Computed values

DFT (r2SCAN) predicts that MgCd4S5 in R3m (-3.6% biaxial strain in the (11-20) plane) has an atomic volume of 24.0 Å³ per atom.

MACE-MPA-0 (machine-learned potential) gives orthorhombic Bi4 La3 Y1 in Cmmm an atomic volume of 35.8 Å³ per atom.

PET-OMat-S (machine-learned potential) gives tetragonal Hf1 Ir2 Si2 in I4/mmm an atomic volume of 15.6 Å³ per atom.

DFT (PBEsol) predicts that rhombohedral As1 Cd1 Ga1 S1 in R3m (-2% equibiaxial strain in (0001)) has an atomic volume of 22.9 Å³ per atom.

vdW-DF3-opt2 predicts that Zn3S2Se in Immm has an atomic volume of 17.1 Å³ per atom.

N12 gives rhombohedral Ge1 Mg1 N2 in R-3m an atomic volume of 9.2 Å³ per atom.

DFT-LDA predicts that rhombohedral C2 Ge3 Si5 in R3m (at a pressure of 6 GPa) has an atomic volume of 15.1 Å³ per atom.

hybrid DFT (HSE06) gives rhombohedral GeTe an atomic volume of 27.6 Å³ per atom. Experimentally, GeTe (Fm-3m) has a volume of 26.81 Å³/atom (diffraction).

SevenNet-0 (machine-learned potential) predicts that LiTaN2 in R-3m has an atomic volume of 10.7 Å³ per atom.

DFT-LDA gives cubic Ge1 Li1 Pd1 Y1 in F-43m an atomic volume of 16.2 Å³ per atom.

DFT (r2SCAN) predicts that orthorhombic Al1 N4 Sc2 Y1 in Cmmm has an atomic volume of 11.5 Å³ per atom.

DFT (r2SCAN) predicts that cubic N1 Zn1 Zr3 in Pm-3m has an atomic volume of 17.4 Å³ per atom.

DFT (r2SCAN) gives triclinic Au1 In2 Lu1 O6 in P-1 an atomic volume of 12.7 Å³ per atom.

HSE06+D3 predicts that monoclinic P1 S1 in C2/c (at a pressure of 1 GPa) has an atomic volume of 22.4 Å³ per atom. Experiment gives P1 S1 (C2/c) at ambient pressure a volume of 23.57 Å³/atom (diffraction).

DFT-LDA gives orthorhombic Hf1 Ni1 Si3 Zr1 in Amm2 an atomic volume of 15.6 Å³ per atom.

PET-OMAD-S (machine-learned potential) predicts that triclinic Ga3 Hf2 N3 Zr4 in P1 has an atomic volume of 15.6 Å³ per atom.